First-principles data

When RbFeSe2 (C2/c) (+1.6% biaxial strain in the (010) plane, other dimensions held) is calculated with HSE06 hybrid DFT, the net spin moment is 0.00 Bohr magnetons per atom.
We ran HSE06 hybrid DFT on Br₃ClCsCu₂Tl (P1) and found that its computed E_g^dir is 3.991 eV.
We ran r2SCAN meta-GGA on Al₂As₃In₄Sb₃ (P3m1) (on the lattice of In4Ga2As3Sb3) and found that its average nearest-neighbor distance is 2.643 angstrom and its mean distance d_avg of the 4 nearest atoms from the Al site is 2.606 angstrom.
When CaGa₂O₇Sb₂ (R32) is calculated with r2SCAN+D3(BJ) (remark: doubtful: it includes the strain energy of another functional's geometry), the enthalpy of formation is -2.02 eV per atom.
In experiments on unstrained Mn3Ge (Pm-3m), the ordered moment is 0.87 μB (powder, for Mn, saturation magnetisation per Mn). When L12 Mn3Ge (Pm-3m) (+1% biaxial strain in the (001) plane) is calculated with HSE06 hybrid DFT, the DOS within ~0.2 eV of E_F is 0.574 states/eV per atom, the spin polarization P close to the Fermi level is -53.27 % and the highest spin moment of any atom is 4.345 μB.
We ran GGA-PBEsol on La₅O₁₂Sc₂Y (P1) and found that its enthalpy of formation is -3.52 eV per atom.
We ran MACE-MPA-0 (machine-learned potential) on HI₂Rb (I4/mcm) and found that its second-order elastic constant C44 is 3.89 GPa, its Voigt-Reuss-Hill Poisson ratio ν_VRH is 0.266, its polycrystalline longitudinal sound velocity is 2.163 km/s, its transverse acoustic velocity v_T in polycrystalline form is 1.221 km/s and its Debye temperature (elastic) is 118.7 K.
When Al₅As₄In₂Sb₃ (R3m) (on the lattice of Ga2Al5As4Sb3) is calculated with r2SCAN meta-GGA (remark: without LO-TO splitting), the top zone-centre optical mode is 398 cm^-1.